Calculated properties

B3N2As (P3m1) | r2SCAN meta-GGA | calculated Eg 0.00 eV
molybdenum aluminum carbide (Mo₃Al₂C) (P4₁32) | TM | calculated Eg 0.00 eV; vs measured: band gap 0 eV (β-Mn type, a metal, no gap)
Fe3SiTe2 (P63/mmc) | HSE06 hybrid DFT | calculated Eg 0.00 eV
zinc-blende BeSe (F-43m), -3% biaxial strain in the (111) plane | DD-PBE0 | calculated Eg 3.32 eV; vs measured: unstrained BeSe (F-43m): band gap 4.0 eV
rubidium copper tungsten oxide (RbCuWO₄) (I-4), -1.5% biaxial strain in the (001) plane | DD-r2SCANH | calculated Eg 4.27 eV
Mg₃BN₃ (magnesium boron nitride) (P4/mmm) | mBJ | calculated Eg 1.29 eV
C29H23OP (Cc), at 1 GPa | HSE06+D3(BJ) | calculated Eg 4.51 eV
aluminum indium selenide (AlIn₂Se₃) (P1), +2.4% uniaxial strain along [010] | r2SCAN+D3(BJ) | calculated Eg 1.21 eV
cesium magnesium tin selenide (Cs₂MgSnSe₄) (I-42m) | r2SCAN meta-GGA | calculated Eg 2.38 eV
ScCN₂F (Cmcm) | GGA-PBEsol | calculated Eg 1.81 eV
intermetallic VAu₃ (Pm-3m), on the lattice of VRh3 | PBEsol+DMFT | calculated Eg 0.00 eV
Sr₂CaMgCu₄As₄ (C2/m) | GGA-PBEsol | calculated Eg 0.00 eV
β-iron disilicide, +1.5% biaxial strain in the (100) plane | PBEsol0 | calculated Eg 2.35 eV; vs measured: unstrained FeSi2 (beta (orthorhombic), Cmce): band gap 0.81 eV (single crystal, 4 K, optical transmission)
YI₃ (yttrium(III) iodide), free-standing 2D crystal, on the lattice of NpI3 | PBEsol+U | calculated Eg 2.10 eV
SnGeSeTe (R-3m), R-3m order with 38% unlike pairs | AM05 (remark: doubtful: the cells may differ in a second way, such as a distortion that only some of them made, so their differences needn't come from the stated change) | calculated Eg 0.00 eV
manganese gallium silicide (Mn₃Ga₂Si) (Cmmm) | PBEsol+DMFT | calculated Eg 0.00 eV
tetragonal Mo2B (I4/mcm) | rSCAN | calculated Eg 0.00 eV; vs measured: band gap 0 eV (a metal, no gap)
NiCl3 (R-3c) | GGA-PBEsol | calculated Eg 0.00 eV
niobium copper telluride (NbCuTe₂) (P2₁/m) | HSE06 hybrid DFT | calculated Eg 0.00 eV
Zr2TiPtSe8 (P2/m) | DFT-LDA | calculated Eg 0.00 eV
PbF₂ (lead(II) fluoride) (P4/nmm) | HISS | calculated Eg 5.82 eV; vs measured: PbF2 (CaF2 type, Fm-3m): band gap 5.0 eV (approximate)
magnesium zinc oxide (Mg₂ZnO₃) (I4/mmm), -1% biaxial strain in the (100) plane | GGA-PBEsol | calculated Eg 2.43 eV
4Hb-tantalum diselenide (P6₃/mmc), -2.4% uniaxial strain along [11-20] | DFT-LDA | calculated Eg 0.00 eV; vs measured: unstrained TaSe2 (phase not stated): band gap 0 eV (a metal, no gap)
Y2Pt2In (P4/mbm), +3% biaxial strain in the (001) plane, other dimensions held | PBEsol+D3(BJ)+SOC | calculated Eg 0.00 eV
LiAsO₂ (lithium metaarsenite) (P4/nmm) | HSE06 hybrid DFT | calculated Eg 1.89 eV
hafnium zirconium nitride (Hf₃Zr₃N₂) (R32), at 9 GPa | r2SCAN meta-GGA | calculated Eg 0.00 eV
CrRhPtPd (P4mm), -1.5% biaxial strain in the (100) plane | GGA-PBEsol | calculated Eg 0.00 eV
hafnium titanium cobalt boride (HfTiCo₂B₆) (C2/m), at 5 GPa | GGA-PBEsol | calculated Eg 0.00 eV
ScSbY2O6 (R3) | HSE06 hybrid DFT | calculated Eg 3.93 eV
wurtzite GaP (P63mc), at 2 GPa | r2SCAN meta-GGA | calculated Eg 1.76 eV; vs measured: GaP (P63mc): band gap 2.19 eV (nanostructure, film, 10 K, photoluminescence excitation)
KHgNO₃Cl₂ (P6₃/mmc) | HSE06 hybrid DFT | calculated Eg 4.95 eV
intermetallic NbAg₄ (C2/m), on the lattice of VAg4 | r2SCAN meta-GGA | calculated Eg 0.00 eV